We ran PET-OMat-S (machine-learned potential) on Co3IrSi4 [R3] and found that its bulk modulus is 220 GPa.

When MgZnGa4O8 [F-43m] (at the lattice parameters of MgZnAl4O8) is calculated with SevenNet-l3i5 (machine-learned potential), the bulk modulus is 260 GPa.

When Ga2AlP2Sb [Imm2] is calculated with DFT (LDA), the bulk modulus is 76 GPa.

When In2GaSb2As [Imm2] is calculated with PBE+D3(BJ), the bulk modulus is 47 GPa.

When NbWV2O8 [P2/m] is calculated with MACE-MPA-0 (machine-learned potential) (remark: doubtful: it relaxed to a cell whose proportions differ from the given one's by over 8%), the bulk modulus is 175 GPa.

When La4InSnGe4 [P4/m] is calculated with SevenNet-0 (machine-learned potential), the bulk modulus is 58 GPa.

When BaCa3 [Fm-3m] (on the lattice of BaSr3) is calculated with PBE+SOC, the bulk modulus is 7 GPa.

When HfVRe [Imma] is calculated with PET-MAD-S 1.6 (machine-learned potential), the bulk modulus is 178 GPa.

When BaGa5 [P6/mmm] is calculated with DFT-PBE, the bulk modulus is 38 GPa.

When TaSe2 [P63/mmc] is calculated with r²SCAN+rVV10, the bulk modulus is 48 GPa. When TaSe2 (phase not stated) is measured, the bulk modulus is 44 GPa.

We ran DFT-PBE on Pt and found that its bulk modulus is 250 GPa. As measured, it has a bulk modulus of 276.4 GPa (300 K, isothermal, reduced from shock-wave data).

We ran DFT (LDA) on rock salt SnS (at the lattice parameters of SnSe) and found that its bulk modulus is 42 GPa. Experimentally, unstrained SnS (Pnma) has a bulk modulus of 38.68 GPa (polycrystal, 97% dense, ultrasonic speeds).

When HfWC2 [P4/mmm] is calculated with MACE-MPA-0 (machine-learned potential), the bulk modulus is 340 GPa.

We ran PET-MAD-S 1.6 (machine-learned potential) on W2MoO9 [Cmmm] and found that its bulk modulus is 167 GPa.

When GaAlBP3 [P3m1] is calculated with DFT-PBEsol, the bulk modulus is 99 GPa.

We ran optB88-vdW on face-centered cubic Li and found that its bulk modulus is 14 GPa. Experiment gives Li (Im-3m) a bulk modulus of 11.6 GPa (experimental value quoted from Kittel's table).

We ran DFT (LDA) on GeSSe [P3m1] and found that its bulk modulus is 43 GPa.

When Ru [Fm-3m] is calculated with DFT-PBE, the bulk modulus is 307 GPa. As measured, Ru (hcp, P63/mmc) has a bulk modulus of 320.8 GPa.

When Cu2InGaO4 [P-3m1] is calculated with PBE+U, the bulk modulus is 126 GPa.

We ran PET-OMat-S (machine-learned potential) on Pd3Sn2Sb2 [Cm] and found that its bulk modulus is 85 GPa.

We ran DFT-PBE on MoTi2N3 [P-3m1] and found that its bulk modulus is 296 GPa.

We ran EAM (force field) on PtCo2Ni [P4/mmm] and found that its bulk modulus is 198 GPa.

We ran PET-OMat-S (machine-learned potential) on InAlSb2 [R3m] (at the lattice parameters of GaAlSb2) and found that its bulk modulus is 65 GPa.

We ran PET-MAD-S 1.6 (machine-learned potential) on In3BP2As2 [Cm] and found that its bulk modulus is 70 GPa.

When RuCoNiGe6 [P3m1] is calculated with MACE-MPA-0 (machine-learned potential), the bulk modulus is 121 GPa.

When Ga5Sb4As [R3m] is calculated with PET-OMat-S (machine-learned potential), the bulk modulus is 46 GPa.

When CrMnTe2 [Pmma] (relaxed from Pmma) is calculated with MACE-MPA-0 (machine-learned potential) (remark: doubtful: it relaxed to a cell whose proportions differ from the given one's by over 8%), the bulk modulus is 48 GPa.

When zinc blende AlN is calculated with optB88-vdW, the bulk modulus is 189 GPa. Measurements on AlN (wurtzite, P63mc) find a bulk modulus of 220 GPa.

When BaMnZn2 [P4/mmm] (FM ordering) is calculated with DFT-PBE, the bulk modulus is 44 GPa.

We ran rSCAN on gray tin (Sn) and found that its bulk modulus is 43 GPa. Measurements on Sn (Fd-3m) find a bulk modulus of 42.6 GPa (α (diamond cubic)).

We ran SevenNet-l3i5 (machine-learned potential) on NaYSn2O6 [P4/mmm] and found that its bulk modulus is 153 GPa.

When Ba2ZrTiO6 [P4/mmm] is calculated with DFT-PBE, the bulk modulus is 153 GPa.